1. ζ-Nb4C3, neutral N_i defect, 28-atom supercell, Nb-rich conditions: r²SCAN formation energy E_f -2.58 eV
2. aluminum monoxycarbide (Ima2), Se_O defect (site 2 of 2), substituted fraction x = 1/8: GGA-PBE lattice parameter along the a axis 6.478 angstrom, lattice parameter b 6.519 angstrom, unit-cell edge length c 9.298 angstrom, mean dopant-site bond length (CN = 4) 2.356 angstrom, change in average atomic volume 5.726 %
3. alpha-tin monoselenide, two-dimensional (2D) nanosheet, 2-layer slab: rev-vdW-DF2 valence band maximum below the vacuum level 4.54 eV; vs measured: SnSe (orthorhombic (GeS-type, Pnma)): ionisation energy = 4.92 eV ((100) face, XPS secondary cut-off)
4. AlB2-type YB2 (P6/mmm), Zr substituting for Y, 1 in 8: GGA-PBEsol density of states within about 0.4 eV of the Fermi energy 0.316 states/eV per atom
5. Ga5P2As3 (Cm), neutral V_As defect (site 1 of 2), 30-atom host supercell: GGA-PBEsol (remark: doubtful: the moment doesn't fit the electron count, so bands are partly filled on this k-mesh) total magnetic moment per cell 0.698 Bohr magnetons, largest atomic spin magnetic moment 0.089 Bohr magnetons
6. anosovite-type tantalum(V) nitride: GGA-PBEsol cell volume per atom 12.7 A^3/atom; vs measured: volume = 12.73 Å³/atom (diffraction)
7. W3Mo2N5 (Cm): SCAN density of states within about 0.4 eV of the Fermi energy 0.511 states/eV per atom
8. ZrTa2Nb3N6 (Cm), neutral N vacancy (next to 5 Nb and 1 Zr), 36-atom cell, from the pure elements: GGA-PBEsol formation energy E_f 2.91 eV
9. Zr (Fm-3m): DFT-LDA density of states within about 0.2 eV of the Fermi energy 1.524 states/eV per atom, mean magnitude of the group velocity on the Fermi surface 4.811 10⁵ m/s
10. FeCo3PtNi3 (P4mm): GGA-PBE lattice parameter along the a axis 3.613 angstrom, unit-cell edge length c 7.160 angstrom, mass density 10.73 g/cc, mean nearest-neighbour (NN) spacing 2.515 angstrom, average distance between Pt and its 12 nearest neighbours 2.573 angstrom
11. ferroelectric lithium tantalate(11-20) slab (R3c), 7.8 Å thick film: revPBE (remark: doubtful: it includes the strain energy of another functional's geometry) γ_surf 1.18 J/m²
12. Mg6CrZnO8 (P4/mmm), N_O defect (next to 4 Mg and 2 Zn), substituted fraction x = 1/16: r²SCAN density of states within about 0.4 eV of the Fermi energy 0.034 states/eV per atom, degree of spin polarisation around EF 99.99 %, total magnetic moment per cell 7 Bohr magnetons, largest atomic spin magnetic moment 2.808 Bohr magnetons